{"compound": "Sb2AsS2", "space_group": "C2/m, monoclinic", "method": "r2SCAN+D3(BJ)", "volume [Å³/atom]": 24, "measured": "volume 24.04 Å³/atom (diffraction)"}
{"compound": "ordered YSc3Sb1.5As2.5", "space_group": "Imm2, orthorhombic", "method": "SevenNet-l3i5 (machine-learned potential)", "volume [Å³/atom]": 24}
{"compound": "GeSi2N4", "space_group": "P2_1/m, monoclinic", "method": "PBEsol+D3", "volume [Å³/atom]": 11}
{"compound": "Ca2BiSbO7", "space_group": "Imma", "method": "SevenNet-0 (machine-learned potential)", "volume [Å³/atom]": 14}
{"compound": "W2MoPd", "space_group": "P4/nmm, tetragonal", "method": "PET-MAD-S 1.6 (machine-learned potential)", "volume [Å³/atom]": 16}
{"compound": "LaPtPd4", "space_group": "Cmmm", "method": "MACE-MPA-0 (machine-learned potential)", "volume [Å³/atom]": 19}
{"compound": "ordered BaSe0.5Te0.5", "space_group": "R-3m, rhombohedral", "method": "r²SCAN", "volume [Å³/atom]": 40}
{"compound": "SrTiNiAs2", "space_group": "I-4m2, tetragonal", "method": "MACE-MPA-0 (machine-learned potential)", "volume [Å³/atom]": 21}
{"compound": "Cu3AgSb4", "space_group": "Cm", "method": "PET-OMat-S (machine-learned potential)", "volume [Å³/atom]": 20}
{"compound": "Sc8FeRu3Pd4", "space_group": "I4/mmm, tetragonal", "method": "SevenNet-0 (machine-learned potential)", "volume [Å³/atom]": 17}
{"compound": "Ti5RhPd4", "space_group": "P4/mmm, tetragonal", "method": "PET-OMat-S (machine-learned potential)", "volume [Å³/atom]": 16}
{"compound": "In4GeSb2S", "space_group": "Fmm2", "method": "r²SCAN", "volume [Å³/atom]": 32}